- PbMgSSe (#156): HSE06@PBE calculated E<sub>g</sub>^dir 2.334 eV
- CSi3 (P-3m1): PBEsol calculated band gap 0.00 eV
- GaAl2P3 (P3m1): PBE density 2.873 g/cm³, mean nearest-neighbour distance 2.381 angstrom, lattice parameter along the a axis 3.885 angstrom, c 19.16 angstrom, average nearest-neighbor distance at the 4-coordinate P site 2.384 angstrom
- Ba<sub>2</sub>MgB<sub>6</sub>O<sub>12</sub> (#148), at 4.5 GPa: PBE lattice parameter along the a axis 7.061 angstrom, c 16.30 angstrom, density 3.934 g/cm³, mean nearest-neighbour distance 1.520 angstrom, shortest O–neighbor distance in the first coordination shell 1.325 angstrom, longest O bond length in the first coordination shell 1.415 angstrom; vs experiment: Ba2MgB6O12 (R-3) at ambient pressure: a = 7.094, c = 16.721 Å (293 K, diffraction)
- NbW3CN3 (Cm): PET-OMAD-S (machine-learned potential) (remark: without LO-TO splitting) highest phonon wavenumber at q = 0 (without LO–TO splitting) 739 cm⁻¹
- CdMg<sub>2</sub>Bi<sub>2</sub> (#164): PET-OMat-S (machine-learned potential) K<sub>0</sub> 38 GPa
- h-BN (#194): r2SCAN calculated E<sub>g</sub>^dir 4.141 eV; vs experiment: BN (hexagonal (layered), P63/mmc): smallest direct gap = 6.42 eV (film, 300 K, photocurrent excitation spectroscopy)
- Ca2ZrTiO6 (I4/m), on the lattice of Sr2ZrTiO6: PBEsol mean nearest-neighbour distance 2.089 angstrom, average nearest-neighbor distance at the 12-coordinate Ca site 2.836 angstrom
- KSbS2 (C2/c), +1.12% shear strain between [001] and [010]: PBE directionally averaged hole effective mass (harmonic mean) 0.978 m₀
- AuAgTe<sub>4</sub> (#13), -0.75% [010] uniaxial strain: r2SCAN average volume per atom 29.3 Å³ per atom; vs experiment: unstrained AuAgTe4 (P2/c): volume = 27.81 Å³/atom (diffraction)
- CdHgZnSe3 (P3m1): PBEsol (remark: without LO-TO splitting) highest phonon wavenumber at q = 0 (without LO–TO splitting) 216 cm⁻¹
- Ba<sub>2</sub>ZrTiO<sub>6</sub> (#123), at 8 GPa: rigid-ion Morse (force field) average volume per atom 13.2 Å³ per atom
- La2ScRuO6 (P4/mmm), at 6 GPa: PBEsol lattice parameter along the a axis 3.928 angstrom, c 7.884 angstrom, density 7.097 g/cm³, mean nearest-neighbour distance 2.119 angstrom, shortest Ru–neighbor distance in the first coordination shell 1.947 angstrom, longest Ru bond length in the first coordination shell 1.964 angstrom
- Na<sub>2</sub>LiGa<sub>3</sub>S<sub>3</sub>Se<sub>3</sub> (#159): PBE+D3 (remark: doubtful: it includes the strain energy of another functional's geometry) configurational energy relative to the ordered P31m structure containing 67% unlike pairs -1.102 meV per atom
- MgGeO3 (R32), +1.2% biaxial strain in the (0001) plane: PBEsol average volume per atom 9.9 Å³ per atom; vs experiment: unstrained MgGeO3 (C2/c): volume = 10.88 Å³/atom (293 K, diffraction)
- sphalerite ZnTe: PBE0 calculated band gap 2.92 eV; vs experiment: band gap = 2.28 eV (298 K)